First-principles data

At the PBEsol level, tetragonal ScInSe3 (scandium indium selenide) (No. 119) (ε_biax = +3% in the (001) plane, all other strains zero) shows an avg. NN distance r_NN of 2.644 angstrom, a shortest center-to-vertex distance in the In coordination polyhedron of 2.575 angstrom and a longest In–X distance (X = first-shell neighbor) of 2.575 angstrom. According to LDA+U, monoclinic Pb3Ti2SnO9 (lead titanium tin oxide) (No. 6) (ε_biax = +2.25% in the (001) plane, all other strains zero) has a harmonic mean of the directional hole effective masses of 0.669 m_0. According to PBEsol, orthorhombic Pb4Sn2Ta2O13 (lead tin tantalum oxide) (No. 44) has a harmonic mean of the directional hole effective masses of 1.246 m_0. At the HSE06 level, MgCdZnO3 (P-3m1) (+1% biaxial strain in the (11-20) plane) shows a calculated band-gap energy of 2.48 eV. According to PBE0@PBE, CdZnTe2 (R3m) (at 2 GPa) has a calculated band-gap energy of 2.20 eV. According to PBE, Mg3Cd5Te8 (Amm2) (Amm2 order with 54% unlike pairs) has a length of lattice vector a of 4.658 angstrom, a lattice constant b of 9.312 angstrom, a c-axis length of 26.23 angstrom, a calculated density of 4.833 g/cc and an avg. NN distance r_NN of 2.836 angstrom. According to HSE06@PBE, trigonal In5GaSe5S (No. 156) ([1-100] axis strained uniaxially by -1.5%) has a calculated band-gap energy of 0.94 eV. According to PBE, BaSrHf2O6 (P4/mmm) (+6.75% shear strain between [001] and [110]) has a calculated band-gap energy of 3.30 eV. At the PBEsol level, rhombohedral potassium hexafluoroarsenate (No. 148) shows a volume of 16.5 Å³/atom. As measured, KAsF6 (R-3m) has a volume of 14.11 Å³/atom (diffraction). According to LDA, rhombohedral ordered Ga0.5Al0.5 (No. 166) (ε_biax = +3% in the (10-10) plane) (remark: doubtful) has a mean magnitude of the group velocity on the Fermi surface of 14.41 10⁵ m/s and a strain energy per atom of 5.168 meV per atom. At the PBEsol level, MgZn3O4 (P3m1) (+1.6% biaxial strain in the (0001) plane) shows an electron effective mass m* of 0.19 m_0. According to GLLB-SC, rhombohedral NaLiNb2O6 (sodium lithium niobium oxide) (No. 146) has an electron effective mass m* of 1.59 m_0. At the HSE06 level, HfZr2TiS8 (I-42m) shows a calculated lowest direct bandgap of 1.608 eV. At the MACE-MPA-0 (machine-learned potential) level, trigonal PtWS2Te2 (No. 156) (remark: doubtful: it includes the strain energy of another functional's geometry) shows a heat of formation of -0.26 eV per atom. At the PBEsol level, orthorhombic GeWO5 (No. 25) shows a calculated density of 6.569 g/cc, an avg. NN distance r_NN of 1.834 angstrom, a length of lattice vector a of 3.644 angstrom, a lattice constant b of 7.406 angstrom, a c-axis length of 6.303 angstrom and a mean first-shell distance at the Ge site of 2.105 angstrom. At the MACE-MPA-0 (machine-learned potential) level, cubic intermetallic NaBi3 (No. 221) shows a heat of formation of -0.15 eV per atom. According to r2SCAN, tetragonal Cs2AgYBr6 (cesium silver yttrium bromide) (No. 123) (P4/mmm atomic arrangement with 67% mixed pairs) has a total energy with respect to the Fm-3m-ordered phase of 26.31 meV per atom. At the PET-MAD-S 1.6 (machine-learned potential) level, SnZrO3 (Pm-3m) (at 5 GPa) (remark: without LO-TO splitting) shows a top zone-centre optical mode of 600 1/cm. According to PBE+D3, roquesite (copper indium sulfide) has a volume of 21.3 Å³/atom. Measurements on it find a volume of 21.20 Å³/atom (diffraction). At the PBEsol level, tetragonal intermetallic Nb2MnFe (No. 123) shows a DOS within ~0.2 eV of E_F of 0.785 states/eV per atom, a mean magnitude of the group velocity on the Fermi surface of 3.343 10⁵ m/s, a spin polarization P close to the Fermi level of 48.13 % and a maximum spin magnetic moment on a single atom of 0.997 μ_B. At the PBEsol level, a sheet of FeBr2 (on the lattice of CuBr2) shows a magnetization M of 1.33 μB/atom. According to rev-vdW-DF2, ScYAlN3 (P3m1) has a harmonic mean of the directional hole effective masses of 1.969 m_0. According to LDA, lacunar spinel Mo4AlS8 (No. 216) has a DOS within ~0.4 eV of E_F of 0.535 states/eV per atom. According to PBEsol, Rh2O3(II)-type gallium(III) oxide (ε_biax = -1.2% in the (001) plane) has a length of lattice vector a of 7.278 angstrom, a lattice constant b of 4.958 angstrom, a c-axis length of 5.173 angstrom, a calculated density of 6.671 g/cc, an avg. NN distance r_NN of 1.936 angstrom and a shortest center-to-vertex distance in the Ga coordination polyhedron of 1.936 angstrom. Experiment gives unstrained Ga2O3 (α (corundum), R-3c) a density of 6.4762 g/cm³ (297 K, X-ray density). According to PBE, Co2PtSi6 (I4/mmm) has a volume of 13.9 Å³/atom. At the r2SCAN level, hexagonal intermetallic Hf5Ga3 (No. 193) (ε_biax = -1.2% in the (0001) plane) shows a DOS within ~0.4 eV of E_F of 0.603 states/eV per atom, a strain energy per atom of 5.550 meV per atom and a mean biaxial stress (tension positive) of -3.847 GPa. At the PBE level, CsRbSnI6 (F-43m) shows a length of lattice vector a of 11.96 angstrom, a calculated density of 4.270 g/cc and an avg. NN distance r_NN of 3.202 angstrom. At the PBEsol level, cubic BaCaTi2O6 (barium calcium titanium oxide) (No. 225) (remark: doubtful) shows a harmonic mean of the directional hole effective masses of 1.130 m_0. According to PBEsol, trigonal Ta2NbN3 (tantalum niobium nitride) (No. 143) has a DOS within ~0.4 eV of E_F of 0.120 states/eV per atom. At the optB86b-vdW level, rhombohedral Li2OsFeN6 (lithium osmium iron nitride) (No. 148) (at a pressure of 4 GPa) shows a calculated band-gap energy of 0.00 eV. At the PBE level, Cd2ZnS3 (Imm2) shows a volume of 23.9 Å³/atom. According to PET-MAD-S 1.6 (machine-learned potential), monoclinic ordered W0.5Mo0.5O3 (No. 11) has a Hill-averaged shear modulus G_H of 76.32 GPa and a modulus of elasticity (Hill average) of 187.3 GPa.